DFT results

1. Nb₄InC₃ [P6₃/mmc]: r²SCAN bulk modulus B0 218 GPa
2. MnPt5P [P4/mmm]: r²SCAN bulk modulus B0 227 GPa
3. cubanite (CuFe2S3) [Pnma]: r²SCAN bulk modulus B0 70 GPa; vs experiment: bulk modulus = 55.3 GPa (orthorhombic cubanite, single crystal, 300 K, single-crystal X-ray compression)
4. Sc2IrAl8 [P4/mmm]: r²SCAN bulk modulus B0 105 GPa
5. Fe3InSnS2 [R-3m]: r²SCAN bulk modulus B0 72 GPa
6. Ba₃Zn₂Al₄ [C2/m]: r²SCAN bulk modulus B0 36 GPa
7. Hf2FeIr [Fm-3m]: r²SCAN bulk modulus B0 187 GPa
8. manganese fluorosilicate (MnSiF₆) [P2₁/c]: r2SCAN+U bulk modulus B0 28 GPa
9. Co₃Pd₃Pt₂ [Cmmm]: r²SCAN bulk modulus B0 202 GPa
10. LaPdPt₄ [P-6m2]: r²SCAN bulk modulus B0 185 GPa
11. CaTi₄Ir₅ [P4/mmm]: r²SCAN bulk modulus B0 187 GPa
12. Ca₄Au₃Bi [I4/mmm]: r²SCAN bulk modulus B0 50 GPa